{"formula": "LaOs4Sb12", "sg": "#204", "xc": "DFT-PBE", "volume [Å³/atom]": 24.6}
{"formula": "Fe2GeO4", "sg": "#227", "experiment": "volume 10.63 Å³/atom (diffraction)", "xc": "optB88-vdW", "volume [Å³/atom]": 10.7}
{"formula": "LaAu2Ge2", "sg": "I4/mmm", "xc": "r2SCANh", "volume [Å³/atom]": 20.9}
{"formula": "tetragonal BiOBr", "experiment": "volume 20.64 Å³/atom (diffraction)", "xc": "vdW-DF-cx", "volume [Å³/atom]": 20.8}
{"formula": "C15 YIr2", "experiment": "volume 17.75 Å³/atom (diffraction)", "xc": "r2SCAN0", "volume [Å³/atom]": 17.5}
{"formula": "Mg2Cu", "sg": "#70", "experiment": "volume 18.22 Å³/atom (diffraction)", "xc": "r2SCAN+rVV10", "volume [Å³/atom]": 17.6}
{"formula": "η-AuSn4", "sg": "#68", "experiment": "AuSn4 (Aea2): volume 24.84 Å³/atom (diffraction)", "xc": "PBE+D3", "volume [Å³/atom]": 25.1}
{"formula": "NaBH4", "sg": "P42/nmc", "xc": "HSEsol", "volume [Å³/atom]": 8.8}